First-principles data

SrPtCu4 (P-6m2, No. 187) by DFT-r2SCAN -> average volume per atom 16 Å³ per atom
W4NbC5 (Amm2, No. 38) by DFT-PBEsol -> average volume per atom 10 Å³ per atom
SrPdSb (P63/mmc, No. 194) by DFT-PBEsol -> average volume per atom 27 Å³ per atom
CuTaN2 (R-3m, No. 166) by SevenNet-0 (machine-learned potential) -> average volume per atom 11 Å³ per atom [experiment: volume = 12.38 Å³/atom (293 K, diffraction)]
ordered In0.25Al0.75As (Pmm2, No. 25) by rev-vdW-DF2 -> average volume per atom 25 Å³ per atom
Co2RuSi2 (I4/mmm, No. 139), (001) biaxial strain, ε = -1% by DFT-PBEsol -> average volume per atom 12 Å³ per atom
Ti2RhPtSi2 (P-6m2) by SevenNet-l3i5 (machine-learned potential) (remark: doubtful: it relaxed to a cell whose proportions differ from the given one's by over 8%) -> average volume per atom 15 Å³ per atom
ordered Mg0.5Hg0.5Te (P-4m2, No. 115) by DFT (LDA) -> average volume per atom 33 Å³ per atom
Sn2PtS3Se3 (Cm, No. 8), at a pressure of 1 GPa by DFT (LDA) (remark: doubtful: it relaxed to a cell whose proportions differ from the given one's by over 8%) -> average volume per atom 21 Å³ per atom
Li2MgZnH6 (R3), at 6 GPa by DFT-HSE06 -> average volume per atom 8 Å³ per atom
Al3GaTiO8 (Cm, No. 8) by SevenNet-0 (machine-learned potential) -> average volume per atom 11 Å³ per atom
IrGaS (Pmn21, No. 31) by PET-OMat-S (machine-learned potential) -> average volume per atom 17 Å³ per atom
CSe (Pnma, No. 62), at a pressure of 0.5 GPa by vdW-DF2 -> average volume per atom 29 Å³ per atom
MgCdSi2Sb4 (I-4) by DFT-HSE06 -> average volume per atom 30 Å³ per atom
RuWO4 (I41md, No. 109) by PET-OMAD-S (machine-learned potential) -> average volume per atom 11 Å³ per atom
Mg9CdIn2 (P-3m1) by HISS -> average volume per atom 22 Å³ per atom
ScGa (Cmcm) by DFT-PBEsol (remark: doubtful: two programs disagree under PBEsol) -> average volume per atom 19 Å³ per atom [experiment: volume = 19.98 Å³/atom (diffraction)]
MgCu2SnTe3Se (Cm, No. 8) by DFT-PBEsol -> average volume per atom 28 Å³ per atom
ordered PbS0.25Te0.75 (C2/m, No. 12) by GFN1-xTB (tight binding) -> average volume per atom 28 Å³ per atom
Ca3AlO (Pm-3m), +1% uniaxial strain along [110] by DFT (LDA) (remark: doubtful: the k-mesh, or the interpolation on it, may be too coarse) -> average volume per atom 22 Å³ per atom
ordered Hf0.5Ti0.5Sn2 (I422, No. 97) by DFT-HSE06 -> average volume per atom 24 Å³ per atom
NiAs-type BaO (P63/mmc, No. 194), P63/mmc starting geometry by DFT-PBEsol -> average volume per atom 20 Å³ per atom
TiCo2In (Fm-3m, No. 225) by DFT-r2SCAN (remark: doubtful) -> average volume per atom 14 Å³ per atom
BiSI (C2/m) by rVV10 -> average volume per atom 32 Å³ per atom [experiment: BiSI (Pnma): volume = 29.62 Å³/atom (diffraction)]